According to PBEsol, WMo2 [P-3m1] (uniaxially strained by -2.4% along [0001]) has a wavenumber of the lowest-lying optical phonon at the Brillouin zone centre (negative if imaginary) of 172.1 cm⁻¹.
According to r2SCAN, Hf3NbO8 [P2/m] has an E_f of -3.58 eV atom⁻¹.
At the LDA level, WSeTe [P-6m2] (remark: doubtful) shows a mean electronic dielectric constant ε∞ of 15.20 and an orientationally averaged refractive index in the long-wavelength limit of 3.899.
At the PBE+D3(BJ) level, TiMoS4 [P-6m2] (remark: doubtful) shows a D(E) averaged from about 0.2 eV below to about 0.2 eV above EF of 0.199 states/eV per atom.
At the r2SCAN level, HfNbO4 [I4_1/a] (remark: doubtful) shows a D(E) averaged from about 0.4 eV below to about 0.4 eV above EF of 0.603 states/eV per atom.
According to PBEsol, Ag2CoAl [P3m1] (at 2.5 GPa) has a magnetization M of 0.24 μ_B/atom.
According to HSE06@PBE, GeCSi2O8 [P3] has a theoretical band gap of 6.04 eV.
At the PBEsol level, YLuSi2O7 [C2/c] shows an E_f of -3.32 eV atom⁻¹.
According to PBE, Ir2PtNiSi4 [Pm] has a D(E) averaged from about 0.2 eV below to about 0.2 eV above EF of 0.198 states/eV per atom.
At the PBE level, Cd2HfO4 [Pbam] shows a CBM effective mass of 0.23 m0.
At the PBEsol level, CSi5 [P-6m2] ((0001) plane strained biaxially by +0.5%) shows a volume of 16.6 Å³ per atom.
At the LDA level, CoAuAl3 [P3m1] (uniaxially strained by -1% along [0001]) shows a cell parameter a of 4.102 Å, a unit-cell edge length c of 5.025 Å, a density of 7.640 g/cc, an avg. NN distance rNN of 2.435 Å, a shortest Au–neighbor distance in the first coordination shell of 2.491 Å and a longest Au–neighbour distance in the first coordination sphere of 2.837 Å.
Experiment gives unstrained SiC (3C, F-43m) a smallest direct gap of 6.0 eV (298 K). According to PBEsol, 15R-SiC [R3m] (-0.5% biaxial strain in the (0001) plane) has a theoretical smallest direct gap of 3.142 eV.
According to HSEsol, CdIn4As4Se [R3m] (same cell size and shape as CdIn4As4S) has a theoretical smallest direct gap of 0.209 eV.
At the PBE+U level, ordered PbZr0.5Ti0.5O3 [I4/m] shows a theoretical smallest direct gap of 2.429 eV.
According to LDA, SnGe6Pb [P3m1] has a density of 6.196 g/cc, an avg. NN distance rNN of 2.508 Å, a cell parameter a of 4.143 Å, a unit-cell edge length c of 13.73 Å and a mean distance d_avg of the 4 nearest atoms from the Pb site of 2.635 Å.
When SnS2 (P-3m1) is measured, the smallest direct gap is 2.88 eV (CdI2 type (C6), direct transition, optical absorption). At the PBEsol+D3(BJ) level, 2H-SnS2 [P-3m1] shows a theoretical smallest direct gap of 1.470 eV.
At the PBEsol level, Ba2PbP2 [Cmc2_1] (same cell size and shape as Ba2PbAs2) (remark: doubtful: the gap is so narrow that the bands may be inverted) shows a reciprocal of the direction-averaged inverse hole effective mass of 0.318 m0.
At the PBE level, Co3Al4 [C2/m] (remark: doubtful: it includes the strain energy of another functional's geometry) shows an E_f of -0.21 eV atom⁻¹.
Measurements on unstrained TiRu (Pm-3m) find a volume of 14.42 Å³/atom (diffraction). At the r2SCAN level, CsCl-type TiRu ((110) plane strained biaxially by +1.6%) shows a volume of 14.7 Å³ per atom.
At the PBEsol level, MgCdS2 [P3m1] shows a wavenumber of the lowest-lying optical phonon at the Brillouin zone centre (negative if imaginary) of 28.98 cm⁻¹, a mean electronic dielectric constant ε∞ of 5.048 and an orientationally averaged refractive index in the long-wavelength limit of 2.247.
In experiments on In (A6, I4/mmm), the density is 7.31 g/cm³ (298 K). At the PBEsol level, bcc In shows a density of 7.364 g/cc, an avg. NN distance rNN of 3.228 Å, a cell parameter a of 3.727 Å and a mean distance d_avg of the 8 nearest atoms from the In site of 3.228 Å.
According to LDA, ordered Mg0.5Cd0.5Se0.5Te0.5 [Pmm2] (same cell size and shape as MgZnSeTe) has a theoretical smallest direct gap of 1.498 eV.
At the HSE06 level, Al2GeO5 [Pnma] (same cell size and shape as Al2SiO5) shows a theoretical band gap of 6.14 eV.
According to LDA, a 2D form of MoSnS4 has an avg. NN distance rNN of 2.413 Å, a vertical height h between the lowest and highest atoms of 2.844 Å, a cell parameter a of 3.378 Å, a b of 6.375 Å and a mean distance d_avg of the 6 nearest atoms from the Mo site of 2.397 Å.
According to GFN1-xTB (tight binding), In3GaN4 [C2/m] (+1.6% biaxial strain in the (001) plane, other dimensions held) has an energy relative to the unstrained structure of 5.865 meV atom⁻¹ and an average in-plane stress (σxx + σyy)/2 (tensile > 0) of 4.198 GPa.
At the PBE level, ScIn2GaO6 [R3] ((0001) plane strained biaxially by -1%) shows a strain perpendicular to the (0001) plane of 0.935 %.
At the PET-MAD-S 1.6 (machine-learned potential) level, Be3Cd4SeTe6 [Cm] (remark: without LO-TO splitting) shows a top zone-centre optical mode of 464 cm⁻¹.
According to PBEsol, Mn6GaSn [P-6m2] (uniaxially strained by +1.6% along [0001]) has a D(E) averaged from about 0.2 eV below to about 0.2 eV above EF of 1.373 states/eV per atom, a DOS spin polarization near EF of 44.82 %, a highest spin moment of any atom of 1.518 μ_B, an energy relative to the unstrained structure of 2.527 meV atom⁻¹ and a σ_uniaxial (tensile > 0) of 4.527 GPa.
At the PBE level, CoPtPdMn [Pmmm] (uniaxially strained by -2.4% along [010]) shows a cell parameter a of 3.778 Å, a b of 3.751 Å, a unit-cell edge length c of 3.905 Å, a density of 12.47 g/cc, an avg. NN distance rNN of 2.662 Å and a shortest Co–neighbor distance in the first coordination shell of 2.662 Å.
At the PET-OMat-S (machine-learned potential) level, Sn3Se2Te [I4/mmm] shows a wavenumber of the lowest-lying optical phonon at the Brillouin zone centre (negative if imaginary) of -52.32 cm⁻¹.
At the MACE-MPA-0 (machine-learned potential) level, Sr2HfSnO6 [C2/m] shows a wavenumber of the lowest-lying optical phonon at the Brillouin zone centre (negative if imaginary) of 74.14 cm⁻¹.